DFT results

Within r2SCAN+rVV10, LaGaSe₂ [Pm] is found to have a bulk modulus of 65 GPa.
Within r2SCAN, Pt₂Sc₂O₇ [Fd3̄m] is found to have an electrons per atom (filled shells, Pt 5d) of 7.6, a band centre from the valence band top (filled shells, Pt 5d) of -3.50 eV, an electrons per atom (filled shells, Sc 3d) of 1.1, a band centre from the valence band top (filled shells, Sc 3d) of -3.40 eV, an electrons per atom (filled shells, O 2p) of 4.9 and a band centre from the valence band top (filled shells, O 2p) of -3.57 eV.
Sr₂Pt₄In₃Sb [P4̄m2] was studied in r2SCAN, where its density equals 10.1 g/cm³.
Within HSE06, Li₂CdW₂O₈ [P1̄] is found to have a theoretical band gap of 4.6 eV.
Na₄Pu₃MoN₈ [Cm] was studied in r2SCAN shifted to the HSE06 gap, where its refractive index at 589 nm (at 46° from a) equals 2.53, its refractive index at 589 nm (at 12° from c) equals 2.70 and its refractive index at 589 nm (along b) equals 3.09.
Within r2SCAN+U, CaCoTe₂O₈ [Cmmm] is found to have an electron density of states mass of 0.46 m_e, an effective density of conduction states at 300 K of 7.7e+18 per cm³, a distance to the next conduction band of its spin of 1.11 eV, a hole mass of 5.1 m_e, a hole density of states mass of 5.5 m_e and an effective density of valence states at 300 K of 3.3e+20 per cm³.
C₆H₄BaN₂O₅ [P1̄] was studied in r2SCAN+rVV10, where its hole mass (at 14° from a) equals 2.4 m_e and its hole mass (at 16° from the normal to the ac plane) equals 4.8 m_e.
SrSnO3 [C2/c] was studied in r2SCAN, where its field gradient Vzz (Sr) equals 4.20 ×10²¹ V/m², its field gradient's asymmetry (Sr) equals 0.61, its quadrupole coupling size (Sr) equals 30.9 MHz and its highest NQR line (Sr) equals 5.00 MHz. Measurements on SrSnO3 (Pnma) find a field gradient asymmetry of 0.73 (for Sr, by nuclear magnetic resonance) and a quadrupole coupling of 31.6 MHz (for Sr, for ⁸⁷Sr, by nuclear magnetic resonance).
Within r2SCAN+rVV10, C₁₂H₁₁BrO₂ [P2₁] is found to have a formation energy of -0.1 eV/atom.
The 155Gd nuclear gamma resonance (NGR) spectrum of Gd₂GaGe [Amm2] was studied in r2SCAN, where its mean isomer shift against a source in SmPd3 equals 0.46 mm/s.
Ca₂MnAlO₅ [Ima2] was studied in HSE06, where its hole density of states mass equals 1.1 m_e and its effective density of valence states at 300 K equals 2.9e+19 per cm³.
FeCr2O4 [I41/amd] was studied in r2SCAN, where its mean spins with what they induce (Fe) equals 3.88 μB and its mean spins with what they induce (Cr) equals 2.94 μB.